Calculated properties

ordered Hf0.75Zr0.25Sb0.5As0.5 (space group P-3m1), ordered P-3m1 structure with 20% unlike-atom pairs; GGA-PBEsol; formation energy -0.90 eV/atom
Cd3S3Te4Zn4 (space group R3m); Stillinger-Weber (force field); volume 26.5 Å³/atom
Ag2GeS3 (space group Cmc21), +1.6% biaxial strain parallel to (100); evGW0@r2SCAN; calculated band gap 1.65 eV [measured: unstrained Ag2GeS3 (Cmc21): band gap = 1.98 eV (optical absorption edge)]
CsRbF4 (space group I41/amd); PET-MAD-S 1.6 (machine-learned potential); shear modulus (Hill average) 9.62 GPa; Young's modulus (Hill average) 24.18 GPa; highest zone-centre vibration of the computed cell 423.2 cm⁻¹; energy relative to the Cmmm order -7.073 meV/atom; Poisson's ratio (Hill average) 0.258; longitudinal speed of sound in a polycrystal 2.721 km/s
BiNa2S2ScSe2 (space group P2/m); HSE; onset of strong absorption (10 per μm) 3.278 eV; reflectance at 589 nm 22.95 %; refractive index at 589 nm 2.839; extinction coefficient at 589 nm 0.000; refractive index at 193 nm 1.574; extinction coefficient at 193 nm 2.137
GaPt2Sc3 (space group Immm), (010) plane strained biaxially by +1%, remaining dimensions unchanged; SCAN+rVV10; density of states within about 0.2 eV of the Fermi level 0.522 states/eV per atom
Au4GeLi4 (space group I4/mmm); MACE-MPA-0 (machine-learned potential); shear modulus (Hill average) 17.38 GPa; Young's modulus (Hill average) 47.03 GPa; elastic constant C11 74.79 GPa; elastic constant C12 32.45 GPa; elastic constant C13 46.79 GPa; elastic constant C33 82.47 GPa
NiTiY (space group Pnma); SevenNet-l3i5 (machine-learned potential) (remark: doubtful: it relaxed to a cell whose proportions differ from the given one's by over 8%); bulk modulus 93 GPa
Ag2AuIn4 (space group C2/m); PBEsol+D3(BJ); density of states within about 0.2 eV of the Fermi level 0.394 states/eV per atom
TiV3Mn4 (space group Fmmm); r²SCAN (remark: doubtful); density of states within about 0.4 eV of the Fermi level 0.404 states/eV per atom; spin polarisation near the Fermi level -41.74 %; largest spin moment on one atom 1.302 μB
Ge5Se3Te2 (space group R-3m); MS2 (remark: doubtful: it includes the strain energy of another functional's geometry); formation energy -0.13 eV/atom
AlAu3O6 (space group C2/m), +0.5% axial strain in the [010] direction; GGA-PBEsol (remark: doubtful: two programs disagree under PBEsol); volume 12.4 Å³/atom
I3Sc (space group Cmcm); r2SCAN+D3(BJ); energy relative to the P63/m structure -19.99 meV/atom
AgKO2 (space group Pmmm); AM05; calculated smallest direct gap 1.224 eV
Al3Co2Mo3 (space group Pmm2); optPBE-vdW; magnetic moment 0.05 μB/atom
Al7As3Bi2P2 (space group R3m), +1.6% biaxial strain parallel to (0001); SevenNet-0 (machine-learned potential); volume 25.4 Å³/atom
C2CaO6Sn (space group R-3), +1.5% biaxial strain parallel to (0001); HSE; lattice constant a 5.186 Å; lattice constant c 17.32 Å; density 3.443 g/cm³; mean distance to the nearest neighbour 1.522 Å; shortest distance from O to its first shell of neighbours 1.287 Å; longest distance from O to its first shell of neighbours 1.287 Å
cubic Cl2Sr; DFT-LDA; calculated smallest direct gap 5.101 eV [measured: band gap = 7.5 eV]
Cd5Zn2Se7 (space group R3m), +1% biaxial strain in the (0001) plane; SevenNet-0 (machine-learned potential); volume 28.4 Å³/atom
Be2NaP3Zn2 (space group R-3m), ordered R-3m structure with 100% unlike-atom pairs; PET-OMat-S+D3(BJ) (machine-learned potential); shear modulus (Hill average) 32.75 GPa; Young's modulus (Hill average) 84.14 GPa; highest zone-centre vibration of the computed cell 576.1 cm⁻¹; energy relative to the R-3m order with 67% unlike pairs -17.34 meV/atom; Poisson's ratio (Hill average) 0.285; longitudinal speed of sound in a polycrystal 5.626 km/s
Ag2AlCuSc4 (space group R-3m); optB86b-vdW; density of states within about 0.2 eV of the Fermi level 0.896 states/eV per atom
NbTlZn2 (space group P4/mmm); optB88-vdW; calculated band gap 0.00 eV
ordered HgS0.6Se0.4 (space group Cm); GGA-PBEsol; volume 26.8 Å³/atom
CoNi4Pd3 (space group I4/mmm); GGA-PBEsol; calculated band gap 0.00 eV